Simulation summary

compound; symmetry; case; expt.; method; remark; result
AgTaO₃; #167; -; -; DFT-PBEsol; -; "calculated maximum gap around the Fermi energy 1.712 eV; calculated E_gap (HOMO-LUMO) 1.712 eV"
B1 CdS; -; -; CdS (P63mc): bulk modulus 62 GPa; DFT-PBE; -; compression modulus 72 GPa
In₂GaAl₂P₅; #160; -; -; r²SCAN+SOC; doubtful: it includes the strain energy of another functional's geometry; formation enthalpy -0.52 eV atom⁻¹
Cd₂Zn₃S₃Te₂; #160; (112̄0) surface, thickness t = 6.1 Å; -; DFT-PBEsol; -; electron affinity 3.76 eV
HfSn₂SSe₅; #8; -; -; r²SCAN+D3(BJ); -; atomic volume 25.7 Å^3/atom
Zn5Se3Te2; Imm2; -; -; DFT-PBEsol; doubtful; low-frequency dielectric constant 11.1
ordered Mg₀.₅Zn₀.₅O; #115; Ag at the Mg position, 1 of 8 replaced; -; DFT-PBE; -; substitution energy 6.20 eV
orthorhombic GeSe; -; -; formation enthalpy -50.3 kJ/mol (298.15 K, fluorine combustion calorimetry); PET-OMat-S (machine-learned potential); doubtful: it includes the strain energy of another functional's geometry; formation enthalpy -0.22 eV atom⁻¹